Simulation summary

## Pt₂B (Pnnm)
DFT-PBEsol results
polycrystalline shear wave velocity: 1.927 km/s
Debye temperature ΘD from the average sound velocity: 276.5 K

## Ir₃ZrY₂ (P3̄m1)
PET-OMat-S (machine-learned potential) results
volume per atom: 19 Å^3/atom

## PdTiHf (P4/nmm)
hybrid DFT (HSE06) results
lowest zone-center optical phonon frequency (negative if imaginary): 71.94 cm⁻¹

## La2CuSi (Fm-3m)
DFT-PBEsol results
heat of formation: -0.4 eV atom⁻¹

## Mg₆TeS₅ (Pm)
DFT-PBEsol results
hole eff. mass (directional harmonic avg.): 0.575 m₀
Hill shear modulus: 16.13 GPa
polycrystalline Young's modulus (Hill): 43.89 GPa
maximum phonon frequency at Γ (simulation cell): 370.6 cm⁻¹
energy of mixing ΔE_mix (reference states: MgS and MgTe, both in space group R3m): 31.13 meV/atom
νH: 0.360

## RbCdIrI4Cl2 (C2)
DFT-PBEsol results
Debye temperature ΘD from the average sound velocity: 88.40 K

## SnCdPb₂Se₄ (R3m), uniaxial strain ∥ [0001]: -1.6%
MACE-MPA-0 (machine-learned potential) results
volume per atom: 28 Å^3/atom

## Te₂Se (P6₃mc), uniaxial strain ∥ [11̄00]: +1%
GW (G0W0@r2SCAN) results
calculated band-gap energy: 0.7 eV

## AlSnTe3 (P-31m), -1% biaxial strain in the (0001) plane
r2SCAN+rVV10 results
a-axis lattice constant: 7.064 Å
unit-cell edge length c: 7.360 Å
calculated density: 5.519 g/cc
mean distance to the closest neighbouring atom: 2.762 Å
shortest bond length from Te to its first coordination sphere: 2.749 Å
distance from Te to its farthest first-shell neighbor: 2.835 Å

## β-AlNi, shear strain of +2.25% between the [001] and [110] directions
DFT (r2SCAN) results
mean distance to the closest neighbouring atom: 2.453 Å
shortest bond length from Ni to its first coordination sphere: 2.453 Å
distance from Ni to its farthest first-shell neighbor: 2.506 Å

## Zn₃MgO₄ (P4̄3m), P = 8 GPa
hybrid DFT (HSE06) results
calculated direct band gap: 3.065 eV
expt.: Mg0.25Zn0.75O (alloy, wurtzite, P63mc): band gap = 3.8 eV (film, 300 K, optical absorption)

## Zn₃AuPt₂ (P4/mmm)
DFT-PBEsol results
remark: without LO-TO splitting
highest optical phonon frequency at Γ: 213 cm⁻¹

## HgZn₃Se₄ (Cm)
Stillinger-Weber (force field) results
Hill shear modulus: 27.29 GPa
polycrystalline Young's modulus (Hill): 72.09 GPa
maximum phonon frequency at Γ (simulation cell): 327.2 cm⁻¹
energy of mixing ΔE_mix (reference states: ZnSe and HgSe, both in space group P63mc): 12.53 meV/atom
νH: 0.321
longitudinal wave velocity of the polycrystalline aggregate: 4.097 km/s

## Pd₅NiTa₄ (Cmmm)
DFT-PBEsol results
remark: without LO-TO splitting
highest optical phonon frequency at Γ: 205 cm⁻¹

## Al₃CoFe₅Si₃ (Imm2)
DFT-PBEsol results
calculated band-gap energy: 0.0 eV

## Mg₃CdO₄ (P4̄m2)
DFT (r2SCAN) results
remark: doubtful
hole eff. mass (directional harmonic avg.): 1.399 m₀

## Mo₃N (P6̄m2)
hybrid DFT (HSE06) results
remark: without LO-TO splitting
highest optical phonon frequency at Γ: 590 cm⁻¹

## Cd4S3Te (Cm), -0.5% uniaxial strain along [100]
HSEsol+SOC results
calculated band-gap energy: 1.1 eV

## VBa₂O₄ (I4/mmm)
HSE03 results
Hill shear modulus: 52.89 GPa
polycrystalline Young's modulus (Hill): 134.6 GPa
elastic stiffness c11: 192.5 GPa
elastic stiffness c12: 60.14 GPa
elastic stiffness c13: 58.92 GPa
elastic stiffness c33: 152.5 GPa

## Hg₂Cd₅S₆Se (Imm2)
hybrid DFT (HSE06) results
volume per atom: 26 Å^3/atom

## Ga₇P₆As (R3m)
DFT (r2SCAN) results
hole eff. mass (directional harmonic avg.): 0.258 m₀

## NaAgLiRhH6 (P3m1)
r2SCAN+D3(BJ)-ATM results
static k value: 7

## Zr2N (P-3m1)
DFT (r2SCAN) results
volume per atom: 16 Å^3/atom

## α-quartz SiO2 (P3221), at 8 GPa
hybrid DFT (HSE06) results
calculated band-gap energy: 8.3 eV
expt.: SiO2 (quartz, P3121) at ambient pressure: band gap = 9.0 eV (approximate)

## Ag3P (Pmmn)
hybrid DFT (HSE06) results
heat of formation: 0.2 eV atom⁻¹

## CaBaN₄ (C2), under biaxial strain of -2% in the (001) plane
DFT (r2SCAN) results
volume per atom: 15 Å^3/atom

## AgCo₂La (P4/mmm)
MACE-MPA-0 (machine-learned potential) results
bulk modulus B0: 99 GPa

## Al2Si2O7 (C2/m)
rev-vdW-DF2 results
volume per atom: 10 Å^3/atom

## SnY₂La₄SiC₂ (I4/mmm)
HISS results
remark: doubtful: the cell and its end members may not have kept one structure
energy of mixing ΔE_mix (reference states: Y₆SnSiC₂ and La₆SnSiC₂, both in space group Fm3̄m): 30.69 meV/atom

## Al₃Ga₂InAs₄Sb₂ (Cm), uniaxial strain ∥ [100]: -3%
PET-OMAD-S (machine-learned potential) results
volume per atom: 25 Å^3/atom

## InAcSe₂ (R3̄m)
DFT-PBEsol results
lowest zone-center optical phonon frequency (negative if imaginary): 45.33 cm⁻¹

## GaInAsP (P4̄m2), uniaxial strain ∥ [001]: -0.75%
HISS results
calculated direct band gap: 1.698 eV
strain-induced change in total energy: 0.352 meV/atom
σ (uniaxial, tension positive): -0.630 GPa